hexagonal lanthanum(III) chloride | DFT-PBEsol | theoretical electronic band gap: 4.03 eV [lab value: band gap 7.0 eV]
Ba6ZrSnO2 (space group P4/mmm), +2% uniaxial strain along [001] | DFT-PBEsol | theoretical electronic band gap: 0.00 eV
Li3 O6 Sb1 Ti2 (space group C2/m) | DFT-PBE | ρ: 4.294 g/cc | mean NN distance: 2.062 Å | unit cell dimension a: 5.322 Å | cell length b: 9.622 Å | cell parameter along the c axis: 5.269 Å | lattice parameter β (conventional cell): 106.6 degrees
C1 Cr2 N1 (space group P4/mmm) | DFT-PBEsol (remark: not the ground state) | heat of formation: -0.18 eV/atom
iron monoaluminide (space group Pm-3m) | DFT (r2SCAN) (remark: without LO-TO splitting) | highest phonon wavenumber at q = 0 (without LO–TO splitting): 366 cm⁻¹
Ba3 Nb2 O9 Sr1 (space group P63/mmc), -2.25% (0001) biaxial strain | HSE06@PBE | theoretical smallest valence-to-conduction band gap at the same k-point: 5.445 eV
Mo1 O4 Sn1 (space group Cmmm), +1% (001) biaxial strain | DFT-PBE | N(E) within ~0.2 eV of E_F: 0.314 states/eV per atom | near-E_F spin polarization: 86.81 % | maximum spin magnetic moment on a single atom: 1.678 μB | total energy per atom referenced to zero strain: 1.872 meV atom⁻¹ | ⟨σ_∥⟩ (tension positive): 2.800 GPa
Al1 S1 Se1 Tl1 (space group R3m), +0.75% (0001) biaxial strain | DFT-PBEsol (remark: without LO-TO splitting) | highest phonon wavenumber at q = 0 (without LO–TO splitting): 355 cm⁻¹